Simulation summary

Formula, Symmetry, Case, Functional, Result, measured
(21-31) hexagonal Zr3Os3BeSi2 surface, P-62m, -, r2SCAN, surface energy σ 2.8 J/m2, -
AlPS4, P-42c, -, r²SCAN+rVV10, volume 24 Å3/atom, AlPS4 (P222): volume 23.99 Å³/atom (diffraction)
Na4CuO3, Immm, -, HSE06, magnetic moment 0.0 μB/atom, -
cubic Mg3VCoNi, F-43m, "double counting: fixed, bands: pbesol, kelvin: 600", "PBEsol+DMFT at 600 K with a fixed double counting, paramagnetic", "DMFT gap in the paramagnetic phase 0.0 eV; ratio of the DMFT effective mass to the band mass 1.38; γ_DMFT per f.u. 19.5 mJ/(mol K²); largest long-time local moment (z component, paramagnetic DMFT) 0.48 μ_B; largest equal-time local moment ⟨m_z²⟩^(1/2) from dynamical mean-field theory (DMFT) 2.01 μ_B", -
orthorhombic FeP3N6, Fdd2, -, r²SCAN+rVV10, magnetic moment 0.0 μB/atom, -
orthorhombic TaGaC, Cmce, -, r2SCAN, computed electronic band gap 0.0 eV, -
rhombohedral Hf3B, R-3m, -, r2SCAN, ΔH_f -0.4 eV atom⁻¹, -
orthorhombic Al2SnAs2, Amm2, -, r²SCAN+rVV10, ΔH_f -0.4 eV atom⁻¹, -
monoclinic CaYNiFeO6, Pc, -, r²SCAN+U, smallest principal effective mass of holes 0.34 mₑ; m_h* along the heaviest direction 0.80 mₑ; density of states effective mass of holes m_dh 0.71 mₑ; energy separation between the highest and second-highest valence bands at the VBM k-point 0.06 eV; smallest separation ΔE_min to the next band for near-edge hole states 0.00 eV; splitting between the spin-up and spin-down valence band maxima 0.71 eV, -
(02-21) rhombohedral BiTiOsO6 surface, R3, -, r2SCAN, surface energy σ 0.8 J/m2, -
cubic perovskite BaZrO3, -, -, HSE06, computed direct band gap 4.97 eV, "smallest direct gap 4.86 eV (cubic perovskite, UV-visible transmittance)"
trigonal GaSi5, P-3m1, -, r2SCAN, volume 20 Å3/atom, -